Within DFT-PBEsol, YHf2B6 (R-3m) is found to have a formation energy from the elements of -0.92 eV per atom.

Ca2MoWO8 (I-4) was studied in DFT-r2SCAN (remark: doubtful: it includes the strain energy of another functional's geometry), where its formation energy from the elements equals -2.83 eV per atom.

Within DFT (LDA), CdZn2SeTe2 (I-4m2) is found to have a formation energy from the elements of -0.44 eV per atom.

B2 RuGa (Pm-3m) was studied in DFT-r2SCAN, where its formation energy from the elements equals -0.32 eV per atom. Experimentally, it has a formation enthalpy of -70.8 kJ/mol (powder, high-temperature direct synthesis calorimetry).

Within LAK, PdAg2Sn (Fm-3m) is found to have a formation energy from the elements of 0.01 eV per atom.

Within DFT-PBE, θ-TaN (P-6m2) is found to have a formation energy from the elements of -1.13 eV per atom. In the lab, TaN (B35 type, P6/mmm) shows a formation enthalpy of -59 kcal/mol, or -1.28 eV/atom (298 K).

Sr4TeS3 (Pm-3m) was studied in SCAN, where its formation energy from the elements equals -2.26 eV per atom.

Within r²SCAN+SOC, VMoN2 (P-6m2) (remark: doubtful: it includes the strain energy of another functional's geometry) is found to have a formation energy from the elements of -0.86 eV per atom.

Within DFT-PBEsol, CaMg3O4 (Pm-3m) is found to have a formation energy from the elements of -2.73 eV per atom.

Within DFT-PBE, ScGaAl2N4 (P4mm) (remark: doubtful: it includes the strain energy of another functional's geometry) is found to have a formation energy from the elements of -0.99 eV per atom.

WMoIrCu (Pmm2) was studied in DFT-PBEsol, where its formation energy from the elements equals -0.03 eV per atom.

Within DFT-PBEsol, IrCuIn2 (P4/mmm) is found to have a formation energy from the elements of 0.04 eV per atom.